Computed values

trigonal TiSn3S8 in P3m1, uniaxially strained by -1% along [1-100] / PBE0-1/3 / calculated band gap 2.7 eV
tetragonal Rb5RhSeO2 in P4/mmm / DFT (r2SCAN) / volume per atom 32 Å3/atom
C12H11Cl3CoN6 in P-1, at 3 GPa / DFT (LDA) / net spin moment 0.1 μB per atom
trigonal Zn2Al2S2Se3 in P-3m1 / r2SCAN+D3(BJ) / mass per unit volume 4.281 g cm⁻³ / nearest-neighbor distance averaged over all atoms 2.352 Å / cell parameter a 3.751 Å / unit-cell edge length c 15.46 Å / Zn-site bond length averaged over the 6 nearest neighbours 2.580 Å
trigonal TlNiAlF6 in P312 / CHGNet 0.3.0 (machine-learned potential) (remark: without LO-TO splitting) / maximum zone-center phonon frequency (no LO-TO splitting) 490 cm⁻¹
orthorhombic Hf2Nb3RuN6 in Amm2 / DFT (r2SCAN) / calculated band gap 0.0 eV
orthorhombic HfV2Ta6C6 in Immm, under biaxial strain of -2.4% in the (010) plane / DFT (r2SCAN) / cell parameter a 4.326 Å / cell length b 9.349 Å / unit-cell edge length c 9.081 Å / mass per unit volume 13.01 g cm⁻³ / nearest-neighbor distance averaged over all atoms 2.102 Å / shortest Hf–neighbor distance in the first coordination shell 2.196 Å
hexagonal antimony trioxide in P63mc, at a pressure of 4 GPa / DFT (r2SCAN) / hole conductivity effective mass (directional harmonic mean) 0.925 m_e
orthorhombic Hf3B4 in Immm / DFT (r2SCAN) / DOS near E_F (about ±0.2 eV) 0.298 states/eV per atom
Ta5VPt2 in P-4m2 / PBEsol+DMFT / largest screened d-shell local moment in the paramagnetic phase 0.667 Bohr magnetons / largest instantaneous d-shell magnetic moment 1.976 Bohr magnetons / quasiparticle mass renormalisation 1.174
orthorhombic PtSn4 in Ccce, uniaxially strained by +0.5% along [100] / PET-OMat-S (machine-learned potential) / volume per atom 25 Å3/atom; vs observed: unstrained PtSn4 (Ccce): volume 23.39 Å³/atom (diffraction)
monoclinic Sc6SnTe4S in C2/m / DFT (r2SCAN) / mass per unit volume 5.322 g cm⁻³ / nearest-neighbor distance averaged over all atoms 2.733 Å / cell parameter a 7.053 Å / cell length b 12.40 Å / unit-cell edge length c 7.026 Å / lattice angle β of the conventional cell 109.0 °